Computed values

compound & space group & case & theory & remark & result & experiment \\
\hline
AgInGeSe4 & I-4 & - & HSE06 & - & calculated smallest direct gap 1.906 eV & - \\
CrB-type YGe & Cmcm & -3.6% uniaxial strain along [100], other dimensions held & optB88-vdW & - & density of states within about 0.2 eV of the Fermi level 0.553 states/eV per atom; mean Fermi velocity 4.254 10⁵ m/s; uniaxial stress, positive in tension -5.662 GPa & - \\
La2CuAsS5 & Ima2 & on the lattice of La2CuSbS5 & PET-OMat-S (machine-learned potential) & without LO-TO splitting & highest zone-center phonon frequency 363 cm⁻¹ & - \\
In2La3 & Immm, #71 & - & PET-OMat-S (machine-learned potential) & - & bulk modulus 38 GPa & - \\
Al3GaIn2P6 & P-4m2, #115 & - & r2SCAN & doubtful & mean electron effective mass 0.40 electron masses & - \\
SSe3WZr & P3m1, #156 & - & rVV10 & - & formation energy -0.9 eV per atom & - \\
D022 Pd3Ta & - & biaxial ε∥ = +3%, (001) plane & PBEsol & without LO-TO splitting & highest zone-center phonon frequency 199 cm⁻¹ & - \\
bcc vanadium metal & - & - & AM05 & - & density of states within about 0.2 eV of the Fermi level 1.737 states/eV per atom; mean Fermi velocity 4.064 10⁵ m/s; Drude plasma energy (mean over directions) 8.415 eV; resistivity times mean free path, ρλ (mean over directions) 3.382 10⁻¹⁶ Ω m² & plasma energy 5.16 eV (Drude fit by eye to infrared optical constants) \\